Relaxed structures from a DFT study of interstitial Co in InSe (R3m)

They can include metastable forms and reference structures, such as a clean host or a free molecule. Learned potentials proposed many of the starting structures, and made any amorphous part.

A periodic cell (CoIn24Se24, charge +3), relaxed in r2SCAN+rVV10 with forces of up to 0.21 eV/Å left:
49
Lattice="-8.0384 2.3205 -8.4174 -2.0096 -8.1217 -8.4174 -10.048 1.1602 8.4174" pbc="T T T"
In -10.059 -5.802 -13.983
Se -10.073 -3.478 -12.708
Se -10.043 -5.803 -9.706
Se -6.016 -5.821 -9.723
Se -12.061 -2.323 -9.694
Se -8.049 -2.321 -9.741
In -8.024 -4.641 -8.463
In -16.029 -4.673 -8.414
In -12.052 -4.663 -8.444
In -14.054 -1.159 -8.404
In -10.042 -1.241 -8.412
In -19.958 -4.57 -8.346
In -4.016 -4.72 -5.662
In -7.993 -4.622 -5.671
In -6.115 -1.144 -5.666
In -16.132 -4.72 -5.581
In -11.96 -4.701 -5.625
In -18.149 -1.193 -5.583
In -14.081 -1.177 -5.622
In -10.052 -1.178 -5.596
In -12.071 2.304 -5.598
Se -13.986 -6.052 -4.375
Se -6.019 -5.8 -4.36
Se -16.093 -2.357 -4.358
Se -12.072 -2.382 -4.377
Se -3.994 -2.298 -4.418
Se -9.956 -5.784 -4.327
Se -8.035 -2.341 -4.344
Se -14.098 1.144 -4.346
Se -10.059 1.14 -4.347
Se -6.054 1.111 -4.304
Co -2.105 -1.254 -3.449
Se -14.17 -1.224 -1.427
Se -9.96 -1.19 -1.384
Se -12.041 2.402 -1.394
Se -12.032 -4.629 -1.265
Se -6.023 -1.179 -1.288
Se -16.044 2.324 -1.261
Se -8.049 -4.651 -1.2
Se -1.906 -1.109 -1.157
In -12.086 -0.019 -0.469
In -14.073 -3.48 -0.047
In -10.052 -3.433 -0.002
In -16.087 -0.02 -0.05
In -8.032 0.006 -0.029
In -4.081 0.023 0.008
In -12.126 -0.072 2.295
In -7.996 0.07 2.785
Se -10.176 -0.991 4.013

A periodic cell (CoIn24Se24, charge +3, atomic moments summing to 2.1 μB), relaxed in r2SCAN+rVV10 with forces of up to 0.30 eV/Å left:
49
Lattice="-8.0384 2.3205 -8.4174 -2.0096 -8.1217 -8.4174 -10.048 1.1602 8.4174" pbc="T T T"
In -10.025 -5.799 -14.081
Se -10.055 -3.469 -12.846
Se -10.053 -5.8 -9.772
Se -6.044 -5.839 -9.793
Se -8.078 -2.316 -9.784
Se -12.154 -2.25 -9.661
In -16.039 -4.658 -8.496
In -12.085 -4.69 -8.486
In -8.032 -4.641 -8.53
In -10.005 -1.127 -8.445
In -14.053 -1.143 -8.094
In -4.004 -4.676 -5.772
In -6.042 -1.134 -5.771
In -12.064 -4.653 -5.672
In -8.042 -4.657 -5.74
In -16.073 -4.638 -5.677
In -10.067 -1.162 -5.607
In -12.063 2.301 -5.611
In -14.055 -1.156 -5.319
Se -14.074 -5.801 -4.39
Se -10.032 -5.801 -4.438
Se -6.013 -5.734 -4.398
Se -7.961 -2.363 -4.405
Se -4.146 -2.403 -4.401
Se -6.012 1.132 -4.42
Se -10.021 1.166 -4.377
Se -16.135 -2.365 -4.323
Se -11.994 -2.389 -4.296
Se -14.085 1.239 -4.291
Co -5.96 -3.441 -2.575
Se -12.007 -4.653 -1.351
Se -14.08 -1.173 -1.366
Se -16.059 2.366 -1.359
Se -7.879 -4.549 -1.287
Se -6.012 -1.271 -1.261
Se -10.094 -1.136 -1.326
Se -1.986 -1.148 -1.296
Se -12.058 2.264 -1.327
In -14.068 -3.508 -0.146
In -10.043 -3.442 -0.077
In -16.094 0.014 -0.146
In -8.089 0.003 -0.077
In -12.019 -6.946 -0.048
In -12.124 -0.041 -0.012
In -3.972 0.021 -0.027
In -10.035 -3.492 2.739
In -8.038 -0.005 2.739
In -12.072 -0.014 2.817
Se -10.038 -1.18 4.015

A periodic cell (CoIn24Se24, charge +1), relaxed in r2SCAN+rVV10 with forces of up to 0.13 eV/Å left:
49
Lattice="-8.0384 2.3205 -8.4174 -2.0096 -8.1217 -8.4174 -10.048 1.1602 8.4174" pbc="T T T"
In -10.069 -5.813 -14.069
Se -10.063 -3.479 -12.817
Se -10.031 -5.788 -9.733
Se -6.017 -5.826 -9.695
Se -12.062 -2.3 -9.735
Se -8.044 -2.315 -9.705
In -16.083 -4.626 -8.45
In -12.018 -4.605 -8.443
In -8.028 -4.643 -8.441
In -10.068 -1.154 -8.436
In -8.033 -4.651 -5.654
In -16.082 -4.637 -5.665
In -12.021 -4.612 -5.652
In -14.089 -1.174 -5.661
In -12.065 2.273 -5.655
In -4.035 -4.652 -5.646
In -10.067 -1.156 -5.645
In -6.038 -1.159 -5.641
Se -14.05 -5.8 -4.423
Se -10.04 -5.803 -4.362
Se -6.02 -5.832 -4.397
Se -16.087 -2.33 -4.364
Se -12.072 -2.309 -4.359
Se -8.037 -2.322 -4.393
Se -4.007 -2.314 -4.449
Se -14.077 1.136 -4.365
Se -10.052 1.151 -4.356
Se -6.028 1.155 -4.391
Se -12.071 -4.65 -1.292
Se -8.049 -4.642 -1.336
Se -10.041 -1.153 -1.285
Se -6.031 -1.177 -1.323
Se -2.017 -1.172 -1.316
Se -16.084 2.312 -1.286
Se -12.036 2.342 -1.275
Se -14.063 -1.155 -1.241
In -14.065 -3.493 -0.04
In -10.045 -3.488 -0.034
In -6.049 -3.494 -0.038
In -16.096 0.001 -0.039
In -12.043 0.019 -0.049
In -8.013 0.017 -0.038
In -4.029 -0.048 -0.025
In -0.022 -0.016 -0.02
Co -14.079 -1.168 1.364
In -10.047 -3.492 2.749
In -12.033 0.007 2.755
In -8.009 0.014 2.756
Se -10.039 -1.158 4.003

A periodic cell (CoIn24Se24, charge +1, atomic moments summing to 1.9 μB), relaxed in r2SCAN+rVV10 with forces of up to 0.15 eV/Å left:
49
Lattice="-8.0384 2.3205 -8.4174 -2.0096 -8.1217 -8.4174 -10.048 1.1602 8.4174" pbc="T T T"
In -10.026 -5.806 -14.084
Se -10.045 -3.473 -12.839
Se -10.062 -5.811 -9.753
Se -6.035 -5.844 -9.771
Se -8.08 -2.327 -9.757
Se -12.136 -2.262 -9.698
In -8.034 -4.66 -8.513
In -16.055 -4.628 -8.496
In -12.073 -4.648 -8.473
In -10.04 -1.168 -8.42
In -14.053 -1.152 -8.204
In -6.019 -1.133 -5.78
In -8.013 -4.674 -5.735
In -4.005 -4.668 -5.74
In -16.069 -4.625 -5.693
In -12.048 -4.646 -5.677
In -10.032 -1.181 -5.596
In -14.045 -1.157 -5.441
Se -14.068 -5.796 -4.396
Se -10.017 -5.792 -4.426
Se -5.999 -5.728 -4.355
Se -7.897 -2.39 -4.386
Se -4.156 -2.4 -4.364
Se -6 1.134 -4.422
Se -10.019 1.158 -4.374
Se -12 -2.372 -4.311
Se -16.112 -2.343 -4.346
Se -14.075 1.216 -4.317
Co -6.067 -3.343 -2.732
Se -14.074 -1.181 -1.352
Se -16.069 2.364 -1.356
Se -12.022 -4.66 -1.333
Se -7.917 -4.559 -1.319
Se -6.027 -1.241 -1.272
Se -2.007 -1.173 -1.267
Se -10.091 -1.142 -1.298
Se -12.057 2.28 -1.298
In -14.068 -3.513 -0.107
In -10.029 -3.467 -0.068
In -16.091 0.016 -0.141
In -8.073 -0.007 -0.051
In -12.035 -6.958 -0.031
In -12.123 -0.034 0.012
In -4.007 0.002 -0.01
In -10.035 -3.484 2.728
In -8.041 -0.003 2.746
In -12.091 -0.021 2.828
In -4.018 0.002 2.806
Se -10.045 -1.174 4.029

A periodic cell (CoIn24Se24, charge -1), relaxed in r2SCAN+rVV10:
49
Lattice="-8.0384 2.3205 -8.4174 -2.0096 -8.1217 -8.4174 -10.048 1.1602 8.4174" pbc="T T T"
In -9.997 -5.775 -14.089
Se -10.047 -3.481 -12.763
Se -6.042 -5.795 -9.759
Se -8.056 -2.338 -9.785
Se -10.063 -5.808 -9.691
Se -12.05 -2.311 -9.717
In -8.025 -4.626 -8.463
In -16.08 -4.68 -8.443
In -4.02 -4.706 -8.42
In -12.095 -4.642 -8.448
In -10.014 -1.182 -8.435
In -6.116 -1.149 -8.408
In -16.063 -4.69 -5.657
In -4.015 -4.7 -5.699
In -12.083 -4.649 -5.658
In -8.004 -4.62 -5.679
In -14.063 -1.158 -5.669
In -6.061 -1.151 -5.69
In -10.013 -1.183 -5.647
Se -3.997 -2.324 -4.483
Se -10.037 -5.803 -4.431
Se -16.081 -2.33 -4.423
Se -12.058 -2.317 -4.383
Se -6.016 1.149 -4.365
Se -14.056 1.156 -4.387
Se -10.022 1.17 -4.426
Se -14.058 -5.8 -4.339
Se -6.035 -5.778 -4.348
Se -8.022 -2.336 -4.345
Se -12.053 -4.641 -1.341
Se -8.061 -4.645 -1.256
Se -10.08 -1.174 -1.341
Se -6.027 -1.15 -1.298
Se -2.013 -1.164 -1.265
Se -16.062 2.308 -1.338
Se -12.069 2.32 -1.339
Se -14.083 -1.156 -1.178
In -12.019 -6.956 -0.044
In -10.094 -3.463 -0.017
In -6.027 -3.476 -0.033
In -12.028 0.037 0.019
In -8.086 -0.031 -0.04
In -4.021 0.036 -0.016
Co -14.073 -1.177 1.396
In -11.996 0.02 2.737
In -10.087 -3.461 2.77
In -8.056 -0.026 2.753
In -4.013 0.043 2.769
Se -10.034 -1.167 4.083

A periodic cell (CoIn24Se24, charge -1, atomic moments summing to 1.8 μB), relaxed in r2SCAN+rVV10:
49
Lattice="-8.0384 2.3205 -8.4174 -2.0096 -8.1217 -8.4174 -10.048 1.1602 8.4174" pbc="T T T"
In -10.053 -5.807 -14.053
Se -10.081 -3.475 -12.824
Se -10.024 -5.784 -9.743
Se -6.011 -5.806 -9.704
Se -12.06 -2.332 -9.674
Se -8.025 -2.312 -9.681
In -16.07 -4.651 -8.465
In -12.038 -4.67 -8.437
In -20.089 -4.633 -8.407
In -8.017 -4.644 -8.437
In -10.036 -1.157 -8.429
In -16.074 -4.68 -5.688
In -12.031 -4.676 -5.657
In -10.038 -1.164 -5.654
In -8.021 -4.653 -5.649
In -4.026 -4.414 -5.554
In -5.841 -1.274 -5.558
In -14.089 -1.172 -5.648
Se -14.057 -5.832 -4.423
Se -5.991 -5.808 -4.401
Se -16.112 -2.351 -4.424
Se -12.053 -2.339 -4.412
Se -8.019 -2.318 -4.414
Se -10.048 1.146 -4.368
Se -6.023 1.133 -4.413
Se -14.076 1.178 -4.426
Se -10.027 -5.794 -4.344
Se -4.035 -2.317 -3.852
Se -14.063 -1.158 -1.845
Se -12.084 -4.647 -1.277
Se -8.041 -4.633 -1.305
Se -1.979 -1.156 -1.274
Se -10.077 -1.137 -1.27
Se -6.044 -1.146 -1.261
Se -16.089 2.31 -1.267
Se -12.044 2.311 -1.293
In -14.071 -3.257 -0.155
In -15.879 -0.108 -0.153
In -12.27 -0.092 -0.149
In -10.07 -3.473 -0.04
In -6.045 -3.481 -0.015
In -8.066 0.036 -0.027
In -3.998 0.002 -0.024
Co -14.067 -1.16 1.363
In -10.086 -3.486 2.738
In -8.06 0.039 2.751
In -4 0.001 2.754
In -12.252 -0.133 2.879
Se -10.054 -1.163 3.998

A periodic cell (CoIn24Se24, atomic moments summing to 1.1 μB), relaxed in r2SCAN+rVV10 with forces of up to 0.11 eV/Å left:
49
Lattice="-8.0384 2.3205 -8.4174 -2.0096 -8.1217 -8.4174 -10.048 1.1602 8.4174" pbc="T T T"
In -10.068 -5.808 -14.07
Se -10.067 -3.47 -12.829
Se -10.038 -5.79 -9.738
Se -6.007 -5.804 -9.699
Se -12.058 -2.329 -9.711
Se -8.029 -2.311 -9.688
In -12.047 -4.653 -8.441
In -16.076 -4.649 -8.446
In -8.029 -4.646 -8.444
In -10.055 -1.16 -8.433
In -16.065 -4.651 -5.668
In -12.029 -4.648 -5.656
In -8.019 -4.641 -5.663
In -14.075 -1.163 -5.666
In -10.048 -1.155 -5.651
In -4.023 -4.519 -5.613
In -5.92 -1.208 -5.613
Se -14.048 -5.823 -4.41
Se -10.023 -5.794 -4.362
Se -5.997 -5.804 -4.404
Se -16.077 -2.329 -4.383
Se -12.059 -2.324 -4.384
Se -8.011 -2.308 -4.415
Se -6.027 1.148 -4.408
Se -14.072 1.164 -4.396
Se -10.054 1.153 -4.36
Se -4.019 -2.318 -4.129
Se -14.079 -1.163 -1.548
Se -12.088 -4.648 -1.274
Se -8.051 -4.649 -1.319
Se -6.039 -1.163 -1.3
Se -2.017 -1.176 -1.317
Se -10.066 -1.147 -1.275
Se -16.09 2.298 -1.263
Se -12.051 2.303 -1.287
In -14.072 -3.368 -0.071
In -15.986 -0.062 -0.069
In -12.166 -0.052 -0.079
In -10.058 -3.485 -0.031
In -6.045 -3.494 -0.036
In -8.043 0.02 -0.031
In -4.017 -0.016 -0.031
In -0.027 -0.016 -0.013
Co -14.061 -1.156 1.367
In -10.049 -3.483 2.747
In -12.156 -0.063 2.807
In -8.04 0.025 2.753
In -4.01 -0.01 2.753
Se -10.055 -1.151 4.002

A periodic cell (CoIn24Se24, charge +2, atomic moments summing to 2.7 μB), relaxed in r2SCAN+rVV10 with forces of up to 0.31 eV/Å left:
49
Lattice="-8.0384 2.3205 -8.4174 -2.0096 -8.1217 -8.4174 -10.048 1.1602 8.4174" pbc="T T T"
In -10.061 -5.825 -13.991
Se -10.047 -3.505 -12.726
Se -10.049 -5.813 -9.705
Se -6.017 -5.823 -9.717
Se -12.066 -2.331 -9.7
Se -8.036 -2.319 -9.719
In -12.069 -4.668 -8.453
In -8.029 -4.648 -8.456
In -16.069 -4.667 -8.444
In -19.979 -4.587 -8.356
In -10.051 -1.328 -8.351
In -14.067 -1.171 -8.408
In -11.985 -4.662 -5.65
In -7.991 -4.627 -5.666
In -16.145 -4.665 -5.641
In -3.972 -4.7 -5.649
In -18.13 -1.223 -5.642
In -14.066 -1.176 -5.63
In -10.039 -1.208 -5.568
In -6.048 -1.111 -5.642
In -12.091 2.326 -5.568
Se -3.889 -2.263 -4.459
Se -14.056 -5.94 -4.45
Se -9.992 -5.786 -4.355
Se -16.088 -2.341 -4.375
Se -10.071 1.133 -4.352
Se -5.999 -5.768 -4.349
Se -12.073 -2.372 -4.342
Se -7.983 -2.341 -4.342
Se -14.111 1.139 -4.339
Se -6.035 1.148 -4.302
Se -14.164 -1.227 -1.395
Se -9.98 -1.214 -1.406
Se -12.061 2.397 -1.402
Se -12.057 -4.657 -1.294
Se -6.034 -1.182 -1.287
Se -16.081 2.312 -1.298
Se -8.044 -4.654 -1.25
Se -2.018 -1.179 -1.012
In -12.073 -0.016 -0.438
In -14.066 -3.494 -0.029
In -10.056 -3.472 -0.027
In -16.078 -0.006 -0.025
In -8.058 -0.016 -0.04
In -4.158 0.057 0.067
In -12.054 -0.01 2.312
In -8.007 0.051 2.762
Se -10.153 -1.101 3.96
Co -12.04 0.004 5.049

A periodic cell (CoIn24Se24, charge +2, atomic moments summing to 2.7 μB), relaxed in r2SCAN+rVV10 with forces of up to 0.16 eV/Å left:
49
Lattice="-8.0384 2.3205 -8.4174 -2.0096 -8.1217 -8.4174 -10.048 1.1602 8.4174" pbc="T T T"
In -10.105 -5.797 -14.057
Se -10.086 -3.469 -12.812
Se -10.077 -5.774 -9.741
Se -6.089 -5.804 -9.741
Se -8.11 -2.298 -9.743
Se -12.085 -2.211 -9.657
In -16.13 -4.634 -8.47
In -8.068 -4.609 -8.45
In -12.114 -4.721 -8.436
In -14.192 -1.192 -8.324
In -10.005 -1.189 -8.291
In -4.066 -4.765 -5.733
In -16.125 -4.634 -5.678
In -8.055 -4.606 -5.66
In -6.189 -1.078 -5.723
In -12.099 -4.594 -5.632
In -14.128 -1.158 -5.547
In -10.081 -1.152 -5.515
In -12.104 2.344 -5.521
Se -4.035 -2.299 -4.646
Se -14.103 -5.791 -4.401
Se -10.076 -5.791 -4.432
Se -16.158 -2.335 -4.367
Se -6.072 1.176 -4.384
Se -6.059 -5.75 -4.332
Se -12.105 -2.321 -4.317
Se -8.038 -2.316 -4.322
Se -14.119 1.169 -4.314
Se -10.066 1.19 -4.317
Co -4.055 -2.326 -2.282
Se -12.105 -4.64 -1.36
Se -10.072 -1.166 -1.367
Se -16.127 2.339 -1.36
Se -12.105 2.356 -1.355
Se -8.073 -4.626 -1.318
Se -5.967 -1.185 -1.252
Se -14.119 -1.148 -1.334
Se -2.147 -1.188 -1.214
In -14.113 -3.476 -0.096
In -10.101 -3.477 -0.061
In -16.131 0.022 -0.089
In -12.092 0.012 -0.12
In -12.011 -6.901 -0.029
In -8.159 0.042 -0.038
In -4.07 0.121 0.125
In -10.092 -3.475 2.729
In -11.96 0.085 2.659
In -8.04 -0.009 2.767
Se -10.073 -1.153 4.007

A periodic cell (CoIn24Se24, charge +1, atomic moments summing to 1.9 μB), relaxed in r2SCAN+rVV10 with forces of up to 0.30 eV/Å left:
49
Lattice="-8.0384 2.3205 -8.4174 -2.0096 -8.1217 -8.4174 -10.048 1.1602 8.4174" pbc="T T T"
In -10.06 -5.828 -13.996
Se -10.081 -3.487 -12.777
Se -10.017 -5.824 -9.791
Se -12.093 -2.245 -9.787
Se -6.061 -5.797 -9.696
Se -8.044 -2.325 -9.725
In -12.09 -4.635 -8.752
In -10.06 -1.161 -8.482
In -16.099 -4.628 -8.436
In -8.078 -4.633 -8.432
In -4.131 -4.6 -8.371
In -8.058 2.18 -8.357
In -12.078 -4.652 -5.997
In -14.144 -1.137 -5.659
In -10.004 -1.137 -5.692
In -6.013 -1.141 -5.65
In -16.074 -4.584 -5.641
In -8.074 -4.585 -5.635
In -4.058 -4.616 -5.593
Se -6.082 -5.79 -4.363
Se -14.027 -5.742 -4.358
Se -12.064 -2.278 -4.42
Se -8.032 -2.278 -4.361
Se -10.086 1.143 -4.352
Se -14.102 1.184 -4.386
Se -5.989 1.166 -4.36
Se -10.117 -5.731 -4.346
Se -16.09 -2.301 -4.325
Se -4.011 -2.28 -4.35
Co -12.077 -4.449 -3.47
Se -12.148 2.283 -1.363
Se -8.068 -4.635 -1.306
Se -14.061 -1.17 -1.287
Se -10.068 -1.156 -1.276
Se -6.065 -1.136 -1.262
Se -2.031 -1.148 -1.306
Se -16.09 2.311 -1.282
Se -12.079 -4.673 -1.078
In -6.065 -3.467 -0.029
In -9.986 -3.434 0.042
In -16.081 -0.018 -0.022
In -12.073 0.006 0.001
In -8.073 0.031 -0.001
In -4.034 0.002 -0.006
In -10.073 -3.478 2.824
In -12.035 0.008 2.798
In -8.103 0.024 2.798
In -4.037 0.013 2.775
Se -10.063 -1.159 4.1

A periodic cell (CoIn24Se24, charge +1, atomic moments summing to 1.9 μB), relaxed in r2SCAN+rVV10:
49
Lattice="-8.0384 2.3205 -8.4174 -2.0096 -8.1217 -8.4174 -10.048 1.1602 8.4174" pbc="T T T"
In -10.088 -5.813 -14.085
Se -10.075 -3.479 -12.837
Se -10.1 -5.78 -9.757
Se -8.08 -2.325 -9.75
Se -6.072 -5.786 -9.747
Se -12.087 -2.309 -9.717
In -16.137 -4.726 -8.497
In -12.096 -4.639 -8.456
In -8.089 -4.638 -8.468
In -4.082 -4.625 -8.457
In -6.08 -1.189 -8.452
In -10.062 -1.142 -8.462
Co -16.059 -2.359 -7.062
In -12.084 -4.644 -5.676
In -8.075 -4.646 -5.679
In -4.067 -4.63 -5.673
In -6.065 -1.195 -5.661
In -10.052 -1.146 -5.675
In -16.126 -4.731 -5.624
In -14.048 -1.099 -5.636
Se -14.088 -5.824 -4.404
Se -10.082 -5.793 -4.383
Se -6.06 -5.797 -4.391
Se -16.077 -2.341 -4.409
Se -12.075 -2.311 -4.417
Se -8.074 -2.336 -4.383
Se -4.05 -2.329 -4.372
Se -6.077 1.134 -4.381
Se -14.089 1.193 -4.401
Se -10.081 1.164 -4.383
Se -8.057 -4.665 -1.311
Se -12.105 -4.638 -1.297
Se -14.117 -1.158 -1.331
Se -10.082 -1.161 -1.308
Se -2.045 -1.152 -1.332
Se -6.066 -1.127 -1.328
Se -16.141 2.297 -1.319
Se -12.094 2.301 -1.304
In -10.101 -3.473 -0.086
In -6.028 -3.423 -0.091
In -8.078 0.035 -0.052
In -4.04 0.022 -0.053
In -12.113 -0.027 -0.035
In -0.053 -0.005 -0.033
In -12.101 -0.035 2.749
In -8.065 0.029 2.731
In -4.027 0.02 2.735
In -10.083 -3.48 2.769
Se -10.056 -1.168 4.002

A periodic cell (CoIn24Se24, charge +1, atomic moments summing to 1.9 μB), relaxed in r2SCAN+rVV10 with forces of up to 0.22 eV/Å left:
49
Lattice="-8.0384 2.3205 -8.4174 -2.0096 -8.1217 -8.4174 -10.048 1.1602 8.4174" pbc="T T T"
In -10.043 -5.8 -13.988
Se -10.054 -3.482 -12.732
Se -10.045 -5.815 -9.707
Se -6.022 -5.821 -9.73
Se -12.061 -2.333 -9.698
Se -8.037 -2.331 -9.733
In -8.027 -4.652 -8.457
In -16.055 -4.659 -8.433
In -12.054 -4.662 -8.431
In -19.967 -4.574 -8.351
In -10.04 -1.275 -8.389
In -14.06 -1.168 -8.41
In -3.987 -4.691 -5.676
In -8.012 -4.638 -5.671
In -6.052 -1.126 -5.674
In -16.1 -4.683 -5.639
In -12.025 -4.678 -5.633
In -14.076 -1.177 -5.632
In -10.049 -1.2 -5.609
Se -14.063 -5.881 -4.371
Se -10.005 -5.791 -4.357
Se -6.009 -5.788 -4.382
Se -12.072 -2.359 -4.358
Se -16.093 -2.345 -4.389
Se -8.004 -2.336 -4.373
Se -4.023 -2.335 -4.41
Se -14.097 1.142 -4.355
Se -10.062 1.135 -4.372
Se -6.024 1.139 -4.328
Co -2.138 -1.245 -3.454
Se -14.134 -1.208 -1.374
Se -9.983 -1.199 -1.37
Se -12.046 2.379 -1.374
Se -12.036 -4.652 -1.309
Se -8.034 -4.648 -1.256
Se -6.03 -1.175 -1.281
Se -16.065 2.331 -1.302
Se -1.961 -1.153 -1.083
In -12.063 -0.012 -0.338
In -14.057 -3.505 -0.049
In -10.048 -3.475 -0.015
In -16.086 0.005 -0.047
In -8.043 -0.007 -0.011
In -4.095 0.035 0.029
In -12.036 0.004 2.417
In -10.089 -3.501 2.781
In -8.045 0.026 2.788
In -4.045 -0.007 2.808
Se -10.107 -1.138 4.044

A periodic cell (CoIn24Se24, charge -1), relaxed in r2SCAN+rVV10:
49
Lattice="-8.0384 2.3205 -8.4174 -2.0096 -8.1217 -8.4174 -10.048 1.1602 8.4174" pbc="T T T"
In -10.063 -5.815 -14.068
Se -10.058 -3.494 -12.807
Se -10.026 -5.778 -9.755
Se -5.96 -5.746 -9.663
Se -12.051 -2.333 -9.683
Se -7.947 -2.293 -9.642
In -16.071 -4.665 -8.482
In -12.065 -4.692 -8.46
In -10.005 -1.156 -8.456
In -8.018 -4.638 -8.442
Co -4.016 -2.318 -6.699
In -16.07 -4.685 -5.705
In -12.016 -4.661 -5.683
In -8.014 -4.647 -5.655
In -10.042 -1.149 -5.681
In -4.033 -4.554 -5.566
In -14.099 -1.18 -5.647
In -5.953 -1.213 -5.552
Se -14.035 -5.785 -4.398
Se -10.028 -5.796 -4.358
Se -6.016 -5.841 -4.375
Se -16.12 -2.36 -4.421
Se -12.043 -2.333 -4.426
Se -8.056 -2.32 -4.385
Se -10.054 1.146 -4.363
Se -14.073 1.184 -4.449
Se -6.028 1.163 -4.387
Se -4.01 -2.32 -4.092
Se -14.081 -1.15 -1.987
Se -8.043 -4.64 -1.318
Se -1.995 -1.166 -1.329
Se -6.039 -1.148 -1.274
Se -12.063 2.235 -1.269
Se -12.141 -4.611 -1.23
Se -10.15 -1.129 -1.246
Se -16.09 2.242 -1.215
In -10.074 -3.477 -0.053
In -14.069 -3.062 -0.097
In -15.723 -0.197 -0.08
In -12.433 -0.193 -0.097
In -8.098 0.026 -0.061
In -3.985 0.024 -0.052
In -6.044 -3.488 -0.018
In -0.012 0.001 -0.012
In -10.079 -3.48 2.723
In -8.04 0.049 2.715
In -3.993 -0.012 2.724
In -12.127 -0.045 2.858
Se -10.009 -1.155 4.006

A periodic cell (CoIn24Se24, charge -1, atomic moments summing to 1.7 μB), relaxed in r2SCAN+rVV10:
49
Lattice="-8.0384 2.3205 -8.4174 -2.0096 -8.1217 -8.4174 -10.048 1.1602 8.4174" pbc="T T T"
In -10.041 -5.798 -14.04
Se -10.043 -3.484 -12.773
Se -10.028 -5.789 -9.712
Se -6.002 -5.78 -9.678
Se -12.041 -2.317 -9.679
Se -7.999 -2.32 -9.675
In -16.077 -4.659 -8.454
In -12.058 -4.666 -8.442
In -8.015 -4.636 -8.414
In -10.004 -1.161 -8.417
In -8.04 2.319 -8.403
In -16.079 -4.676 -5.678
In -12.055 -4.66 -5.66
In -14.081 -1.168 -5.661
In -6.036 -1.183 -5.656
In -8.03 -4.648 -5.626
In -4.021 -4.608 -5.64
In -10.015 -1.169 -5.64
Se -14.064 -5.806 -4.391
Se -10.054 -5.806 -4.362
Se -6.022 -5.815 -4.354
Se -16.092 -2.345 -4.422
Se -12.05 -2.328 -4.415
Se -14.077 1.175 -4.425
Se -10.041 1.15 -4.361
Se -6.017 1.16 -4.371
Se -8.046 -2.346 -4.333
Se -4.024 -2.304 -4.261
Se -14.062 -1.168 -1.858
Se -12.088 -4.64 -1.255
Se -8.047 -4.639 -1.289
Se -2.003 -1.164 -1.274
Se -10.091 -1.146 -1.277
Se -6.039 -1.139 -1.261
Se -16.09 2.294 -1.255
Se -12.057 2.3 -1.288
In -14.062 -3.234 -0.121
In -15.857 -0.116 -0.121
In -12.288 -0.106 -0.134
In -10.072 -3.469 -0.025
In -6.035 -3.479 -0.026
In -8.089 0.017 -0.022
In -4.002 0.021 -0.011
Co -14.068 -1.16 1.451
In -10.073 -3.481 2.755
In -12.066 -0.033 2.758
In -8.071 0.014 2.757
In -4 0.006 2.769
Se -10.033 -1.183 4.058
